Simulation summary

According to r2SCAN+U+rVV10, Rb2FeCl5 (space group Cm) has a density of 2.84 g/cm³.
At the r2SCANh level, Cu2MgZrO4 (space group #10) shows an energy above competing phases of 58 meV/atom.
At the r²SCAN level, V7Ni2Sb8 (space group #8) shows a volume of 19.9 Å³/atom.
At the G0W0@r2SCAN (without spin-orbit coupling, for such light atoms) level, NaBS2O8 (space group #82) shows a calculated least direct gap by G0W0 with spin-orbit coupling of 10.38 eV and a calculated excess of the least direct gap over the band gap by G0W0 with spin-orbit coupling of 0.19 eV.
According to r2SCAN+rVV10, RbAgCl3 (space group I4/mmm) has a formation energy of -1.37 eV/atom.
According to AFQMC on cohesion (with the RPA's size correction), CsAgC2 (space group #123) has a cohesive energy by AFQMC of 4.36 eV per atom and a share of the cohesive energy that comes from correlation of 37 %.
According to r²SCAN, Ta3WC2 (space group #156) has a calculated band gap of 0.00 eV.
At the r2SCAN+U level, Ni3MnO4 (space group #166) shows a density of 6.40 g/cm³.
According to r²SCAN, LiWCl6 (space group #146) has a Bader charge of Cl of -0.54 e.
At the r2SCAN+U+rVV10 level, Ga(OH)3·H2O (space group #7) (no spin) shows a formation energy of -1.34 eV/atom.
According to r²SCAN, NaEuTiO4 (space group P4/nmm) has a density of 5.38 g/cm³, an energy above competing phases of 40 meV/atom and a cohesive energy of 5.75 eV/atom.
At the r²SCAN level, PbCdO2F2 (space group #43) shows a net magnetic moment of 0.00 μB/atom.
According to GGA-PBE, HoAu3 (space group #59) has a volume of 20.0 Å³/atom. Measurements on HoAu3 (Pmmn) find a volume of 19.13 Å³/atom (diffraction).
According to HSE, KTl2Ag3S3 (space group P63/mmc) has a calculated least direct gap of 0.95 eV.
According to r²SCAN, LaAu2 (space group #189) has a bulk modulus of 88 GPa.
According to r2SCANh, SbO2F (space group Cc) has a net magnetic moment of 0.00 μB/atom.
At the GGA-PBE level, ZrBr (space group #187) shows a formation energy of -0.68 eV/atom.
At the r2SCAN+D4 level, Sb2(NH3)NH3Cl10 (space group P1) shows a net magnetic moment of 0.00 μB/atom.
According to r²SCAN, YPO4·H2O (space group #145) has an electronic permittivity by r2SCAN of 3.02.
According to r²SCAN, CaNi2PtO6 (space group #5) (remark: the magnetic order is undecided) has a net magnetic moment of 0.00 μB/atom.
According to HSE, PbBPO5 (space group #152) has a calculated least direct gap of 6.11 eV, a calculated band gap with spin-orbit coupling of 5.41 eV, a density of 5.69 g/cm³ and an energy above competing phases of -5 meV/atom.
At the GGA-PBE level, MoIrAl2 (space group P4/nmm) shows a net magnetic moment of 0.00 μB/atom.
According to r²SCAN, Ca2Tb3GeSi2 (space group Cmcm) (remark: 4f moments left out) has a net magnetic moment of 0.11 μB/atom.
At the r²SCAN level, Rh2F13 (space group #2) shows a calculated band gap of 1.38 eV.
According to HSE, Li2Sr2O3 (space group #199) has a net magnetic moment of 0.00 μB/atom.
At the r²SCAN level, SiO2N (space group I41/amd) shows a volume of 15.5 Å³/atom.
At the r2SCAN+rVV10 level, CdInCl3 (space group #62) shows a bulk modulus of 24 GPa.
At the r2SCAN+U level, Mn2FeCl6 (space group #136) shows a net magnetic moment of 0.00 μB/atom.
At the r2SCAN+U level, Ba2NiTcO6 (space group #166) (remark: the magnetic order is undecided) shows a net magnetic moment of 0.30 μB/atom.
According to an independent-particle absorption spectrum (r2SCAN+rVV10, shifted to HSE06's gap), CaIn2S4 (space group #164) (gap: HSE06, wavelength: 589, thickness: 500) has a calculated height of the onset of absorption above the band gap of 0.78 eV, a refractive index at 589 nm of 2.42 and a birefringence at 589 nm of 0.200.
At the r²SCAN level, Na5Co3O8 (space group #12) shows a formation energy of -1.48 eV/atom.
At the HSEsol level, SrCu2P4 (space group #139) shows a formation energy of -0.43 eV/atom.